[MACE-MPA-0+D3(BJ) (machine-learned potential)] LiLa2AuO2S2 (space group P-4m2): bulk modulus = 84 GPa
[PBEsol] ScLuC3N6 (space group No. 8): volume = 11.3 Å³ per atom
[OFR2] WAs2 (space group No. 12): formation energy = -0.09 eV per atom
[r2SCAN] LiAgGa2Sn2Se8 (space group Imm2): electron effective mass = 0.14 electron masses
[PBEsol] PtNi3Ge2 (space group P4mm): density of states within about 0.2 eV of the Fermi level = 0.236 states/eV per atom
[r2SCAN] GdCaSeS (space group No. 99) (remark: not the ground state): transverse speed of sound in a polycrystal = 2.918 km/s, elastic Debye temperature = 335.0 K
[MN15-L] Zn2MoTi2Zr (space group No. 65), +3% axial strain in the [001] direction: theoretical band gap = 0.00 eV
[MACE-MPA-0 (machine-learned potential)] YbAs (space group Fm-3m): volume = 26.8 Å³ per atom; vs experiment: volume = 23.12 Å³/atom (diffraction)
[PBEsol] NiPt2Zr3Ge3 (space group No. 156): volume = 18.3 Å³ per atom
[r2SCAN] Ta3ZrO6 (space group No. 148): volume = 14.0 Å³ per atom
[SevenNet-0 (machine-learned potential)] TaMn3Pd12 (space group P4/mmm): elastic constant C44 = 59.05 GPa, Poisson's ratio (Hill average) = 0.356, longitudinal speed of sound in a polycrystal = 4.035 km/s, transverse speed of sound in a polycrystal = 1.910 km/s, elastic Debye temperature = 257.0 K
[r2SCAN] InGaPSb (space group P2221): volume = 27.2 Å³ per atom
[PBEsol] Fe3Al (space group I4/mmm), spins ferromagnetic: density of states within about 0.2 eV of the Fermi level = 0.905 states/eV per atom, spin polarisation near the Fermi level = -40.95 %, largest spin moment on one atom = 2.312 μB; vs experiment: Fe3Al (D03, Fm-3m): ordered moment = 1.46 μB (for Fe, Fe1 site)
[HSE06] Cd2Zn3SSe4 (space group R3m): formation energy = -0.81 eV per atom
[PBEsol] Ba2LuRuO6 (space group P4/mmm): magnetic moment = 0.24 μB per atom
[HSE03] L10 CoPt (space group P4/mmm), -2.25% biaxial strain in the (001) plane (remark: doubtful: the run may have ended in a false, metastable or unconverged electronic or spin state): density of states within about 0.2 eV of the Fermi level = 0.466 states/eV per atom, spin polarisation near the Fermi level = -47.42 %, largest spin moment on one atom = 2.438 μB; vs experiment: CoPt (P4/mmm): ordered moment = 1.7 μB (for Co, on a powder)
[HSE06] Zn2HgCdS4 (space group No. 6): volume = 22.6 Å³ per atom
[HLE16] C12H20CoN2O12 (space group No. 12), pressurized to 1 GPa: theoretical band gap = 0.97 eV
[r2SCAN] CoCu (space group No. 51): magnetic moment = 0.94 μB per atom
[PBEsol] Zr3HfY4O14 (space group No. 166), +3% biaxial strain in (0001), no Poisson relaxation: energy relative to the unstrained cell = 26.64 meV/atom, mean in-plane stress, positive in tension = 10.52 GPa
[MACE-MPA-0 (machine-learned potential)] Sn3Si (space group I-42d): formation energy = 0.18 eV per atom
[r2SCAN] Ti3Nb3Ir2 (space group Pmm2): formation energy = -0.58 eV per atom
[HSE06+D3(BJ)] C4H12Br2CuN20 (space group P4nc): volume = 10.7 Å³ per atom
[optB86b-vdW] α-WO3 (space group No. 129), shear strain of +1.5% between the [001] and [100] directions: energy relative to the unstrained cell = 0.593 meV/atom, shear stress = 0.884 GPa
[LDA] Al3Ga5Te3Se5 (space group No. 156), pressurized to 1 GPa: volume = 24.9 Å³ per atom
[WC] Sn3SeTe2 (space group No. 139), +1% axial strain in the [001] direction: energy relative to the unstrained cell = 1.297 meV/atom, uniaxial stress, positive in tension = 1.351 GPa
[LDA] HfSe (space group No. 194): density of states within about 0.2 eV of the Fermi level = 0.272 states/eV per atom, mean Fermi velocity = 5.071 10⁵ m/s
[DD-r²SCANH+SOC] cubic Hf3N4 (space group No. 220), +1.5% equibiaxial strain in (110): theoretical smallest direct gap = 1.828 eV; vs experiment: unstrained Hf3N4 (cubic (c-Hf3N4), I-43d): band gap = 1.8 eV
[PBEsol] Cu2MnSiS3Se (space group Cm): volume = 18.7 Å³ per atom
[HSE06] CuNCO (space group No. 8): electron effective mass = 1.31 electron masses
[PBEsol] Co2Ti2SiGe (space group No. 26), Pmc21 ordering, 25% unlike pairs: density of states within about 0.4 eV of the Fermi level = 0.768 states/eV per atom
[PET-OMat-S (machine-learned potential)] WFe2Ni5 (space group I4/mmm): bulk modulus = 197 GPa